{"compound": "NbRu", "space_group": "P4/mmm", "system": "+1.2% uniaxial strain along [110]", "method": "r²SCAN", "density of states within about 0.2 eV of the Fermi energy [states/eV per atom]": 1.069, "⟨vF⟩ [10⁵ m/s]": 4.933}
{"compound": "Cd8SSeTe6", "space_group": "Pmm2", "system": "+0.5% biaxial strain in the (100) plane", "method": "PET-OMAD-S (machine-learned potential)", "mean atomic volume [Å³ per atom]": 32.3}
{"compound": "ClNPt2", "space_group": "P-4m2", "system": "cell parameters taken from Pt2NBr", "method": "HSEsol", "remark": "doubtful: the step to a band edge, which was taken from another method's bands, may not hold here", "calculated bandgap [eV]": 0.00}
{"compound": "HfGeSi4N8", "space_group": "I-4", "method": "PBE0@PBE", "calculated direct band gap [eV]": 4.456}
{"compound": "B1 cadmium(II) telluride", "method": "GGA-PBEsol", "remark": "without LO-TO splitting", "highest phonon wavenumber at q = 0 (without LO–TO splitting) [cm-1]": 85, "observed": "CdTe (F-43m): highest zone-centre phonon = 141 cm⁻¹ (Raman scattering)"}
{"compound": "LiNaO", "space_group": "P4/nmm", "system": "-0.8% biaxial strain parallel to (001)", "method": "PBE0@PBE", "calculated direct band gap [eV]": 5.795}
{"compound": "AsNaSSe", "space_group": "R3m", "method": "GGA-PBE", "wavenumber of the lowest-lying optical phonon at the Brillouin zone centre (negative if imaginary) [cm-1]": 47.16}
{"compound": "ordered Cd0.6Mg0.4S0.8Se0.2", "space_group": "R3m", "method": "PET-OMat-S (machine-learned potential)", "enthalpy of formation [eV/atom]": -0.93}
{"compound": "CuAl2SiO6", "space_group": "P-3m1", "method": "PBE+D3(BJ)", "D_calc [g/cm³]": 3.926, "mean NN distance [Å]": 1.812, "unit cell dimension a [Å]": 2.899, "cell parameter along the c axis [Å]": 14.04, "average distance from the Cu site to its 6 nearest neighbors [Å]": 2.054}
{"compound": "Ga2InPSb2", "space_group": "Imm2", "system": "ε_[100] = +1.6%, uniaxial", "method": "GGA-PBEsol", "largest In–ligand distance in the first coordination shell [Å]": 2.778, "mean lateral strain ε_lat [%]": -0.400}
{"compound": "O3SrV", "space_group": "Pm-3m", "system": "cell parameters taken from SrMoO3", "method": "RPBE", "total magnetic moment per atom [Bohr magnetons per atom]": 0.19}
{"compound": "ordered Cs0.5Rb0.5GeCl3", "space_group": "Pm", "system": "ε_[100] = +1.6%, uniaxial", "method": "GGA-PBEsol", "remark": "doubtful", "mh* (harmonic average over directions) [m_0]": 2.310}
{"compound": "TaCrN2", "space_group": "P3m1", "system": "spins alternating (0001) planes", "method": "GGA-PBEsol", "mean atomic volume [Å³ per atom]": 11.4}
{"compound": "Ba2CaWO6 (barium calcium tungsten oxide)", "space_group": "I4/m", "system": "-3% biaxial strain parallel to (110)", "method": "LDA", "remark": "doubtful", "mh* (harmonic average over directions) [m_0]": 2.684}
{"compound": "SnNBr", "system": "sheet", "method": "GGA-PBE", "unit cell dimension a [Å]": 3.607, "b [Å]": 4.195, "mean NN distance [Å]": 2.358, "vertical height h between the lowest and highest atoms [Å]": 5.990}
{"compound": "rocksalt sodium hydride", "system": "ε_[001] = +2.4%, uniaxial", "method": "LDA", "CBM effective mass [m_0]": 0.45}